When CaCl2F8 [P4/nbm] is calculated with DFT-r2SCAN, the mean atomic volume is 16.9 A^3/atom.
We ran r²SCAN+rVV10 on HgAu2I4 [C222] and found that its mean atomic volume is 35.7 A^3/atom.
When PbCN2 [C2/m] is calculated with r²SCAN+rVV10, the mean atomic volume is 16.1 A^3/atom. In the lab, PbCN2 (Pna21) shows a volume of 15.75 Å³/atom (diffraction).
When Li2MgPb3 [P4/mmm] is calculated with DFT-r2SCAN, the mean atomic volume is 23.5 A^3/atom.